First-principles data

| Formula | Space group | Theory | Volume [Å³/atom] | experiment |
|---|---|---|---|---|
| Sm4Mg3Co2 | #10 | r²SCAN | 25.1 | - |
| BaAg2SbSe4 | #23 | r²SCAN+rVV10 | 28.1 | - |
| YNiSi | I41md | r²SCAN | 18.0 | - |
| Zr3Ni3Zn | #63 | r²SCAN | 16.1 | - |
| Rb2BeTe2 | #72 | r²SCAN+rVV10 | 35.4 | - |
| Ca5Si3 | #140 | r²SCAN | 26.9 | volume = 27.13 Å³/atom (diffraction) |
| AgPd4O8 | #166 | r²SCAN | 14.0 | - |
| Na5Nd4Si4O16F | #82 | r²SCAN | 13.0 | - |
| BeGaF5 | #15 | r²SCAN | 12.0 | - |
| Ba2Cu4USe6 | #14 | r²SCAN | 23.7 | - |
| Cr6C2N | P-31m | r²SCAN | 10.3 | - |
| PdCu2Au2Zn2 | #12 | r²SCAN | 14.4 | - |
| Zr6AuIn | Pm-3 | r²SCAN | 21.6 | - |
| Th3Ni2B2C3 | #139 | r²SCAN | 14.4 | - |
| Ti4WMn5 | #123 | r²SCAN | 13.4 | - |
| ZrTeSe4 | P2/m | r²SCAN+rVV10 | 26.9 | - |
| Mg4IrGe | #15 | r²SCAN | 20.6 | - |
| HfPdIn | #190 | r²SCAN | 19.0 | - |
| RbNaTl2Br8 | I-4 | r²SCAN+rVV10 | 34.0 | - |
| CaLaMg2Au4 | #123 | r²SCAN | 21.9 | - |
| Y2CoNiAl4 | #38 | r²SCAN | 17.7 | - |
| CsPTeO5 | #2 | r²SCAN | 18.3 | - |
| SrAuAl | #187 | r²SCAN | 25.9 | - |
| KAm(NH2)4 | C2/c | r²SCAN | 11.6 | - |